Calculated properties

LaAg2Al2 (I4/mmm) was studied in r2SCAN meta-GGA, where its length of lattice vector a equals 4.533 Å, its unit-cell edge length c equals 10.47 Å, its ρ_calc equals 6.308 g cm⁻³, its mean distance to the closest neighbouring atom equals 2.769 Å, its shortest Al–neighbor distance in the first coordination shell equals 2.566 Å and its maximum first-shell bond length around aluminum equals 2.630 Å.

Within HSE06+D3(BJ), Cl6PtS2 (P-1) (at 4 GPa) is found to have a volume of 21 Å³/atom.

Within r2SCAN meta-GGA, ordered LiIn0.5Ga0.5Se2 (I-4) (at 8 GPa) is found to have a total (electronic + ionic) dielectric constant of 8.

Within DFT-LDA, AlBrHgS (P3m1) is found to have a computed band gap of 1.5 eV.

intermetallic NiZnGa (Imma) was studied in HSE06 hybrid DFT, where its near-Fermi-level density of states (DOS, window half-width ≈ 0.2 eV) equals 0.298 states/eV per atom.

Within r2SCAN0, HgPb3STe3 (R3m) (remark: doubtful: this method may have relaxed the cell to another structure than the given one) is found to have a computed smallest valence-to-conduction band gap at the same k-point of 1.822 eV.

Within HSE03, SrRuRhP2 (I-4m2) is found to have a volume of 18 Å³/atom.

ordered HgS0.25Se0.25Te0.5 (I-42m) was studied in PET-OMat-S+D3(BJ) (machine-learned potential), where its volume equals 31 Å³/atom.

Within evGW@r2SCAN, LiAlTe2 (I4/mcm) is found to have a computed smallest valence-to-conduction band gap at the same k-point of 2.326 eV.

orthorhombic LaInO3 (Pnma) was studied in r2SCAN meta-GGA, where its volume equals 14 Å³/atom. Experiment gives LaInO3 (Pnma) a volume of 13.97 Å³/atom (295 K, diffraction).

Within HSE06 hybrid DFT, Mg3Zn2O5 (C2/m) (+1.5% biaxial strain in the (010) plane) is found to have a minimum optical phonon frequency ω_min at the Γ point (imaginary modes negative) of 134.1 1/cm.

Within HSE06 hybrid DFT, HfO4Si (I4_1/amd) (+1% biaxial strain in the (110) plane) is found to have a length of lattice vector a of 6.587 Å, a unit-cell edge length c of 6.019 Å, a ρ_calc of 6.884 g cm⁻³, a mean distance to the closest neighbouring atom of 1.709 Å, a shortest O–neighbor distance in the first coordination shell of 1.626 Å and a maximum first-shell bond length around oxygen of 1.626 Å. As measured, unstrained HfO4Si (hafnon, zircon type, I41/amd) has a = 6.58, c = 5.98 Å (X-ray diffraction). As measured, unstrained HfO4Si (zircon type (hafnon), I41/amd) has a density of 6.95 g/cm³ (synthetic).

intermetallic Pt2Cu3Ni3 (Fmmm) was studied in BEEF-vdW, where its enthalpy of formation equals -0.1 eV per atom.

Within r2SCAN meta-GGA, intermetallic Zr3NbPd4Ga4 (Cm) is found to have an average bond length from Nb to its 12 closest atoms of 2.942 Å and an average bond length from Zr to its 12 closest atoms of 2.959 Å.

intermetallic CoCuZnAl (Cmm2) was studied in r2SCAN meta-GGA, where its length of lattice vector a equals 4.142 Å, its unit-cell parameter b equals 4.146 Å, its unit-cell edge length c equals 5.636 Å, its ρ_calc equals 7.373 g cm⁻³, its mean distance to the closest neighbouring atom equals 2.471 Å and its average bond length from Co to its 8 closest atoms equals 2.466 Å.

Within HSE06 hybrid DFT, wurtzite AsGa (-3% biaxial strain in the (11-20) plane) is found to have a computed smallest valence-to-conduction band gap at the same k-point of 1.081 eV, an elastic strain energy of 21.20 meV per atom and an average in-plane normal stress (+ tensile, − compressive) of -5.025 GPa. Experiment gives unstrained AsGa (sphalerite, F-43m) a band gap of 1.43 eV (at Γ).

KBeAs (potassium beryllium arsenide) (P-6m2) was studied in HSEsol, where its average electron effective mass equals 0.46 m_e.

Within r2SCAN meta-GGA, intermetallic SrMgCu2Zn2 (P-3m1) is found to have a near-Fermi-level density of states (DOS, window half-width ≈ 0.2 eV) of 0.444 states/eV per atom, a ħω_p (directional average) of 5.970 eV, an ab-plane unscreened plasma frequency of 6.880 eV, an intraband plasma energy for polarisation parallel to the c axis of 3.502 eV, a mean ρ0 × λ over crystal directions of 12.03 10⁻¹⁶ Ω m² and a product of resistivity and electron mean free path in the ab plane of 9.401 10⁻¹⁶ Ω m².

O1-NiO2 (-1.6% uniaxial strain along [1-100]) was studied in SevenNet-0+D3(BJ) (machine-learned potential), where its minimum optical phonon frequency ω_min at the Γ point (imaginary modes negative) equals 363.9 1/cm.

Within GAM, CuGaHg2S2Te2 (P1) is found to have an enthalpy of formation of -0.2 eV per atom.

Within PET-MAD-S 1.6+D3(BJ) (machine-learned potential), weberite-type La3O7Ta (-2% uniaxial strain along [010]) is found to have a volume of 15 Å³/atom.

double perovskite GeLa2MgO6 (+1% uniaxial strain along [11-20]) was studied in PBEsol+D3(BJ) (remark: doubtful: the cells may differ in a second way, such as a distortion that only some of them made, so their differences needn't come from the stated change), where its computed band gap equals 3.9 eV.

PrRhSi (praseodymium rhodium silicide) (P4/nmm) was studied in SevenNet-0 (machine-learned potential), where its volume equals 21 Å³/atom.

FeNi2Se4 (iron nickel selenide) (C2/m) was studied in WC (remark: doubtful: it includes the strain energy of another functional's geometry), where its enthalpy of formation equals -0.2 eV per atom.